First-principles data

C2 Mo1 Si1 (P3m1)
functional: DFT-r2SCAN
volume per atom: 11.6 Å3/atom

Hf1 N3 Ta2 (P-3m1)
functional: DFT-PBEsol
volume per atom: 10.8 Å3/atom

Cd1 O6 Sn2 Zn1 (R3)
functional: DFT-r2SCAN
volume per atom: 12.2 Å3/atom

tetragonal LiInO2, -2.4% (001) biaxial strain
functional: RPBE
volume per atom: 11.9 Å3/atom

Pt1 Ru5 (P-6m2), +1.5% (0001) biaxial strain
functional: DFT-PBE
volume per atom: 14.4 Å3/atom

Heusler TiNi2Al
functional: DFT-PBEsol
volume per atom: 12.4 Å3/atom

Er1 Eu1 Li1 Se3 (C2/m)
functional: PBE+U
volume per atom: 25.2 Å3/atom

orthorhombic NiGe (Pnma), at 6 GPa
functional: PET-OMAD-S (machine-learned potential)
volume per atom: 12.6 Å3/atom
observed: NiGe (Pnma) at ambient pressure: volume 13.40 Å³/atom (diffraction)